At the PBEsol level, W₂Ti₂Si₃Ge (space group Pm, no. 6) shows a ΔE_f of -0.31 eV per atom.
According to r2SCAN, SrFeSO₂ (space group P4/mmm, no. 123) (remark: doubtful: it includes the strain energy of another functional's geometry) has a ΔE_f of -1.59 eV per atom.
At the PET-MAD-S 1.6 (machine-learned potential) level, a sheet of MoReSe4 shows a ΔE_f of -0.46 eV per atom.
At the MACE-MPA-0 (machine-learned potential) level, SmNiFeSn₂ (space group I4̄m2, no. 119) shows a ΔE_f of -0.29 eV per atom.
Measurements on RhGe (Pnma) find a formation enthalpy of -110 kJ/mol, or -0.59 eV per atom (by direct synthesis calorimetry). At the r2SCAN level, rhodium germanide (RhGe) (space group F4̄3m, no. 216) shows a ΔE_f of -0.08 eV per atom.
According to PET-OMat-S (machine-learned potential), AlB₃P₄ (space group C2/m, no. 12) (remark: doubtful: it includes the strain energy of another functional's geometry) has a ΔE_f of 0.04 eV per atom.
According to PBE, ZrSnSe4 (space group P-3m1) (remark: doubtful: it includes the strain energy of another functional's geometry) has a ΔE_f of -0.83 eV per atom.
According to PBE, SrAg₂As₂ (space group P4/nmm, no. 129) (remark: doubtful: it includes the strain energy of another functional's geometry) has a ΔE_f of -0.42 eV per atom.
According to PBE, Cs₂PbGeI₆ (space group P4/mmm, no. 123) has a ΔE_f of -1.04 eV per atom.
According to vdW-DF, Hf₇CN₆ (space group R3̄m, no. 166) (remark: doubtful: it includes the strain energy of another functional's geometry) has a ΔE_f of -1.81 eV per atom.
At the PBEsol level, Bi₂RuFeO₆ (space group Pmm2, no. 25) (remark: doubtful) shows a ΔE_f of -1.05 eV per atom.
At the PW91 level, CuPt-type copper gallium sulfide (remark: doubtful: it includes the strain energy of another functional's geometry) shows a ΔE_f of -0.42 eV per atom.
According to SCAN, WTiO4 (space group Cmmm) (remark: doubtful: it includes the strain energy of another functional's geometry) has a ΔE_f of -2.63 eV per atom.
At the PBEsol level, HfV₃Nb₂N₆ (space group P3m1, no. 156) shows a ΔE_f of -1.24 eV per atom.
According to optB88-vdW, CoPtAl₂ (space group Fm3̄m, no. 225) has a ΔE_f of -0.78 eV per atom.
According to PBE+U, Mn₃Al₄O₆F₆ (space group I4̄3m, no. 217) has a ΔE_f of -2.67 eV per atom.
At the LDA+SOC level, Sn₂Pb₃Si₃ (space group P3m1, no. 156) (remark: doubtful: it includes the strain energy of another functional's geometry) shows a ΔE_f of 0.34 eV per atom.
At the PBEsol level, a two-dimensional crystal of BiSbSe₂Te shows a ΔE_f of -0.19 eV per atom.
At the PBE level, In2Mn2N3Cl3 (space group P-6m2) shows a ΔE_f of -0.04 eV per atom.
According to LDA, Sn₃MgO₄ (space group R3m, no. 160) has a ΔE_f of -1.48 eV per atom.
According to WC, NaAgClBr (space group R3m, no. 160) has a ΔE_f of -1.06 eV per atom.
According to LDA, ordered Sn₀.₂₅Ge₀.₇₅ (space group C2/m, no. 12) has a ΔE_f of 0.05 eV per atom.
At the WC level, TiNbCN (space group P4/mmm, no. 123) (remark: doubtful: it includes the strain energy of another functional's geometry) shows a ΔE_f of -1.23 eV per atom.
According to SevenNet-l3i5 (machine-learned potential), TaSbO5 (space group Cmmm) has a ΔE_f of -2.04 eV per atom.
According to SevenNet-0 (machine-learned potential), Mn3S2Te (space group P3m1) (remark: not the ground state) has a ΔE_f of -0.36 eV per atom.
According to rVV10, Fe₂PdPt₃Ni₂ (space group Pmmm, no. 47) (remark: doubtful: it includes the strain energy of another functional's geometry) has a ΔE_f of -0.10 eV per atom.
At the PBE+D3(BJ) level, CuAu-type In₀.₅Ga₀.₅As (remark: doubtful: it includes the strain energy of another functional's geometry) shows a ΔE_f of -0.22 eV per atom.
At the PBE level, IrCu2Al3 (space group Fmm2) (remark: doubtful: it includes the strain energy of another functional's geometry) shows a ΔE_f of -0.24 eV per atom.
According to PBEsol, Y₄ZnN₄O (space group P4̄3m, no. 215) has a ΔE_f of -1.24 eV per atom.
At the PBE+U level, La₃FeSnO₈ (space group Cmcm, no. 63) shows a ΔE_f of -3.01 eV per atom.
According to PBE+D3, AlBN₂ (space group P3m1, no. 156) has a ΔE_f of -1.07 eV per atom.
When BiAsO4 (phase not stated) is measured, the formation enthalpy is -795.21 kJ/mol (298.15 K). At the SevenNet-l3i5 (machine-learned potential) level, bismuth arsenate (BiAsO₄) (space group I4₁/a, no. 88) shows a ΔE_f of -1.30 eV per atom.